r²SCAN+rVV10 gives Cd2Nb2O7 in Fd-3m an atomic volume of 12.6 Å3/atom. As measured, it has a volume of 12.67 Å³/atom (diffraction).
r2SCAN meta-GGA gives Be(10$\bar{1}$1) surface in P6$_3$/mmc, no. 194 a surface formation energy of 1.95 J m⁻². Measurements on Be (hcp, P63/mmc) find a mean surface energy of 1 J/m².
VASP (PBEsol) gives WS2, doped with 10^20.27 cm⁻³ Nb, grown at 900 °C with anion share 0.8 a log₁₀(p/cm⁻³) of 20.27 and a dopant chemical potential relative to saturation of -0.350 eV.
r2SCAN meta-GGA gives PbHgF$_6$(01$\bar{1}$2) surface in R$\bar{3}$, no. 148 an E$_{ads}$ of CO (this calculation's functional) of -0.44 eV.
r²SCAN+rVV10 gives NaNiP in P4/nmm, no. 129 an atomic volume of 16.0 Å3/atom.
r²SCAN+rVV10 predicts that 2H-LiNbS$_2$ has a crystal density of 4.33 g cm⁻³, a formation energy ΔE$_{cp}$ relative to the most competing phases of 34 meV/atom and a cohesive energy E$_c$ of 5.13 eV per atom.
r2SCAN meta-GGA predicts that CaPt$_3$ in Pm$\bar{3}$m, no. 221 has an atomic volume of 16.8 Å3/atom.
Our DFT code (PBE) gives Ru (10-11) twin with B an excess energy per unit grain boundary area of 0.066 J m⁻², a work of separation per unit area of 4.69 J m⁻², a grain boundary embrittling potency of 1.30 eV per solute and a segregation energy of the most weakly bound solute of -0.826 eV.
PET-MAD, on a structure that it relaxed and DFT didn't predicts that tetragonal Pt$_2$Si(101) surface has an O adsorption energy from a machine-learned potential (structure relaxed with the same potential) of 0.60 eV, an adsorption energy E$_{ads}$ of CO (structure optimized and energy computed with a machine-learning interatomic potential) of -1.53 eV and an oxygen adsorption energy minus CO adsorption energy, relaxed and evaluated with a machine-learning interatomic potential of 2.13 eV.
r2SCAN meta-GGA gives the (10-14) surface of La2ZnTiO6 in R-3 a surface formation energy of 1.08 J m⁻².
r2SCAN meta-GGA gives MgAlCH in P3m1, no. 156 an atomic volume of 11.4 Å3/atom.
r2SCAN meta-GGA predicts that ZrOsGe in Pnma has a formation energy per atom of -0.67 eV per atom.
r²SCAN+D4 gives NbMoO$_4$Cl$_3$ in P1, no. 1 an atomic volume of 20.3 Å3/atom.
r2SCAN meta-GGA predicts that KIrGe in Cmcm, no. 63 has a formation energy per atom of -0.36 eV per atom.
VASP (HSE06 single points, Freysoldt) predicts that 3-fold coordinated vacancy in 5-nm-thick HfO$_2$ on 3.25-nm-thick SiO$_2$ has an E$_b$ of 0.000 eV, a memory window of 4.82 V, a common logarithm of the retention lifetime in seconds of 7.15 and a common logarithm of the time to erase in seconds of -0.0150.
r²SCAN+rVV10 predicts that Na2GeS3 in Cmc21 has an atomic volume of 24.5 Å3/atom.
HSE06 hybrid DFT gives Cl8PtZn2 in No. 147 a theoretical minimum direct energy gap of 1.63 eV.
DFT (PBE) gives Ba2CaScSi2 in P-4m2 a magnetic moment per atom of 0.00 μB/atom.
r²SCAN+rVV10 predicts that cubic perovskite SrSiO$_3$(211) surface has an ionization potential (IP) of 6.09 eV.
Quantum ESPRESSO (PBE, unrelaxed) predicts that the PtAl$_2$ (C$_1$) phase at Al richness 0 has a contribution of the dominant facets to the total surface area of 55.2 %, a mean work function of 4.27 eV and a work-function spread across facets of 249 meV.
r2SCAN meta-GGA gives Y2Hf2O5Se2 in I4/mmm (remark: no self-trapped carrier was found) an E$_{ST}$ (hole) of 0.00 eV.
r²SCAN+rVV10 gives the (0001) surface of CsPd3Bi2 in R-3m a surface formation energy of 0.29 J m⁻².
PET-MAD predicts that HfZrGe$_2$(120) surface in Pmn2$_1$, no. 31 has a MLIP molecular adsorption energy of H$_2$ (MLIP-relaxed structures) of -0.42 eV.
r2SCAN meta-GGA predicts that Ba$_2$Be$_4$Al$_2$O$_9$ in P3, no. 143 has an atomic volume of 11.0 Å3/atom.
r²SCAN+rVV10 predicts that 2H-YCuO$_2$ has an atomic volume of 15.2 Å3/atom.
r2SCAN meta-GGA predicts that Th$_2$UPt$_7$ in I4/mmm, no. 139 has an atomic volume of 19.8 Å3/atom.
r2SCAN meta-GGA predicts that ZnRh$_3$Te$_6$ in P$\bar{3}$1m, no. 162 has a crystal density of 8.01 g cm⁻³, a formation energy ΔE$_{cp}$ relative to the most competing phases of 65 meV/atom, a cohesive energy E$_c$ of 3.56 eV per atom and a density of states at the Fermi level of 0.20 per eV per atom.
DFT (PBE) gives InNbS$_2$ in P$\bar{6}$m2, no. 187 an atomic volume of 21.4 Å3/atom.
r2SCAN meta-GGA predicts that EuCuSeF in P4/nmm, no. 129 (remark: the magnetic order is undecided) has a magnetic moment per atom of 1.75 μB/atom.
HSE06 hybrid DFT gives LuTaO$_4$ in I4$_1$/a, no. 88 a theoretical minimum direct energy gap of 6.14 eV.
DD-r²SCANH with spin-orbit coupling gives CsLiWO$_4$ in C222$_1$, no. 20 a theoretical bandgap energy of 8.46 eV.
r2SCAN meta-GGA predicts that TlLaTeSe in P3m1, no. 156 has a magnetic moment per atom of 0.00 μB/atom.